First-principles data

CoNi3 [P-6m2], neutral point defect V_Ni (next to 12 Ni), supercell size: 36 atoms, chemical potential limit: Ni-rich; DFT-r2SCAN; ΔEf 1.53 eV
Sn2Ge2S3Se5 [P3m1], neutral point defect S_Sn (next to 3 S and 3 Se), supercell of 36 atoms; ωB97X; calculated widest gap in the density of states around EF 4.763 eV; calculated E_LUMO − E_HOMO 4.763 eV
Ta5W2VC8 [Cm]; HISS; density of states N(E) averaged over approximately EF ± 0.4 eV 0.243 states/eV per atom
AgAlS2 [P3m1], Se substituting for S (4-fold site), 25% Se; DFT-HSE06; calculated widest gap in the density of states around EF 2.151 eV; calculated E_LUMO − E_HOMO 2.151 eV; vs expt.: undoped AgAlS2 (I-42d): band gap = 3.13 eV (single crystal, room-temperature gap)
InAlTe3 [Cmc21]; PBEsol+D3 (remark: doubtful: it includes the strain energy of another functional's geometry); ΔEf -0.29 eV atom⁻¹
Hg3Se2Te [Cc]; DFT-PBEsol; volume per atom 30.6 Å³/atom
Mg2ZnCdS3Se [P4/mmm]; DFT-PBEsol; bulk modulus B0 81 GPa
1T-NbS2 [P-3m1], As substituting for S, 1 in 18; SevenNet-l3i5 (machine-learned potential) (remark: doubtful: it includes the strain energy of another functional's geometry); ΔE_sub 1.05 eV
GeRhTe3 [R-3], sheet, 1L nanosheet; DFT-r2SCAN (remark: doubtful: it includes the strain energy of another functional's geometry); ΔEf -0.29 eV atom⁻¹
Ni5Sb2 [P-1], point defect Mn_Ni (site 3 of 4), substitution level 1/20; r²SCAN+rVV10; density of states N(E) averaged over approximately EF ± 0.4 eV 0.701 states/eV per atom; spin polarization near EF -4.66 %; total spin moment ms of the cell 4.618 μB; maximum site-projected spin moment 3.812 μB
W2Mo7Pt3 [Pm], point defect Ti_Mo (site 3 of 4), substitution level 1/14; TM (remark: doubtful: it includes the strain energy of another functional's geometry); ΔE_sub -0.52 eV
YRuRh2C [P4/mmm], neutral point defect V_Rh, supercell of 30 atoms; DFT-HSE06; density of states N(E) averaged over approximately EF ± 0.4 eV 0.354 states/eV per atom
Sc2FePt [P4/mmm]; PET-OMat-S (machine-learned potential); lowest Γ-point phonon frequency excluding acoustic modes (imaginary reported as negative) 133.4 cm-1
Ru3RhAl4 [I4/mmm]; r²SCAN+D3(BJ); calculated E_gap 0.00 eV
YCu4Zn2 [I4/mmm], neutral point defect V_Cu, pure-element reservoirs, 28-atom supercell; r²SCAN+rVV10; ΔEf 0.85 eV
LiRhSe2 [P-3m1], neutral Ar interstitial, 36-atom cell; DFT-PBEsol (remark: doubtful); RI at 589 nm 3.539; imaginary part of the refractive index at 193 nm 1.683
In2AlNAs2 [I-4m2], (100) surface, 5.9 Å film; r²SCAN+D3(BJ); E_vac − E_VBM 4.72 eV
Cu4Ge2SeSTe4 [Cm]; DFT-HSE06 (remark: doubtful: it includes the strain energy of another functional's geometry); formation energy referenced to the Imm2 phases of Cu2GeSeTe2 and Cu2GeSTe2 1.937 meV per atom
Mg3Y2Cu2 [Cmmm]; PET-OMat-S (machine-learned potential); ΔEf -0.17 eV atom⁻¹
HfTe2 [P-3m1], neutral point defect V_Te, -2.4% biaxial (0001) strain, 27-atom supercell, Hf-rich conditions; rev-vdW-DF2; ΔEf 1.69 eV
TiPtTe4 [P-3m1], Sb substituting for Te (next to 3 Ti), 1 in 16; rVV10 (remark: doubtful); density of states N(E) averaged over approximately EF ± 0.4 eV 0.466 states/eV per atom
α-MoB2 [P6/mmm], point defect Cl_B, substitution level 1/16; WC (remark: doubtful: it includes the strain energy of another functional's geometry); ΔE_sub 4.87 eV
Ru2RhAl3(10-10) slab [P-3m1], 7.3 Å thick; DFT-r2SCAN; calculated E_gap 0.00 eV
Sc2Se3(010) slab [P21/m], 9.5 Å thick; DFT-PBEsol; surface energy γ 0.78 J m⁻²